Simulation summary

## Sm4GaSbS9 in Aea2, on the r2SCAN structure
r2SCAN0 results
remark: 4f levels left out
calculated band gap: 4.02 eV
experiment: band gap = 2.23 eV (orthorhombic)

## hexagonal gallium monosulfide
HSE06 results
calculated band gap: 2.85 eV
experiment: band gap = 2.5 eV

## AuTeI in P2_1/c, geometry: r2SCAN-rVV10
B3LYP results
remark: it relaxed far from the starting structure
calculated band gap: 1.79 eV
experiment: optical gap = 0.9 eV (approximate value, spectral reflectance)

## CsGdCdSe3 in Cmcm, geometry: r2SCAN-rVV10
HSE06 results
calculated band gap: 3.12 eV
experiment: band gap = 2.6 eV (single crystal, (010) face)

## Ag7PbP3S12 in P2_1/c
HSEsol results
remark: it relaxed far from the starting structure
calculated band gap: 2.74 eV
experiment: Ag7PbP3S12 (monoclinic): band gap = 2.09 eV

## brucite Mg(OH)2 in P-3m1
B3LYP results
calculated band gap: 6.24 eV

## iodargyrite (silver monoiodide), geometry: r2SCAN-rVV10
PBE0 results
calculated band gap: 3.19 eV
experiment: band gap = 2.8 eV

## Cs2SnP2Se6 in P2_1/c, geometry: r2SCAN-rVV10
HSE06 results
calculated band gap: 2.71 eV
experiment: band gap = 2.06 eV (monoclinic)

## orthorhombic disilver sulfate
B3LYP results
calculated band gap: 3.32 eV
experiment: band gap = 3.86 eV (orthorhombic, powder, 300 K, UV-vis-NIR diffuse reflectance)

## Cs2Sb in Pnma
r2SCAN-L results
calculated band gap: 0.42 eV

## orthorhombic silicon(IV) selenide
revTPSS results
remark: it relaxed far from the starting structure
calculated band gap: 2.71 eV
experiment: SiSe2 (phase not stated): band gap = 2.4 eV

## Ba6Al4(B6O13)(B6O14)(BO3)2 in P-1
HSEsol results
calculated band gap: 6.27 eV